Q: What does DFT-PBE give for a neutral Al-on-Ga antisite (site 1 of 6) in Ga6AlAs6Sb (P1) (28-atom cell)?
A: The computed maximum gap around the Fermi energy is 0.412 eV and the computed electronic gap between occupied and empty levels is 0.412 eV.

Task: estimate the r²SCANh result for CrBO3 (R-3c).
Answer: computed maximum gap around the Fermi energy 3.849 eV, computed electronic gap between occupied and empty levels 3.849 eV and maximum local spin moment 2.480 μB

Task: estimate the HSE06@PBE result for a neutral vacant oxygen site (Va_O) (next to 3 Al) in InGaAl₂O₆ (Cm) (supercell of 30 atoms).
Answer: computed maximum gap around the Fermi energy 2.544 eV and computed electronic gap between occupied and empty levels 2.083 eV

Task: estimate the DFT-PBE result for neutral boron on the nitrogen site (B_N) in boron nitride (Cmc2₁) (32-atom simulation cell, -3% equibiaxial strain parallel to (101̄0)).
Answer: computed maximum gap around the Fermi energy 2.952 eV and computed electronic gap between occupied and empty levels 0.617 eV
As measured, undoped BN (hexagonal, P63/mmc) has a band gap of 6.4 eV (approximate).

Q: What does WC give for magnesium metasilicate (Imm2)?
A: The computed maximum gap around the Fermi energy is 4.506 eV and the computed electronic gap between occupied and empty levels is 4.506 eV.
In experiments on MgSiO3 (enstatite, Pbca), the band gap is 8.8 eV (300 K, normal-incidence specular reflectance).

Task: estimate the PBE+D3(BJ) result for WMoS4 (R3m).
Answer: computed maximum gap around the Fermi energy 0.825 eV and computed electronic gap between occupied and empty levels 0.825 eV
Experiment gives Mo0.5W0.5S2 (R3m) an optical gap of 1.87 eV (nanostructure, 1 layer, 295 K, reflectance contrast).

Task: estimate the HSE06@PBE result for a neutral oxygen interstitial (Oᵢ) in high-temperature tetragonal niobium oxide phosphate (supercell of 28 atoms).
Answer: computed maximum gap around the Fermi energy 4.190 eV and computed electronic gap between occupied and empty levels 4.190 eV

Task: estimate the PW91 result for Pb substituting for Al in InGa3Al2P6 (Pmm2) (1 in 4).
Answer: computed maximum gap around the Fermi energy 0.669 eV and computed electronic gap between occupied and empty levels 0.000 eV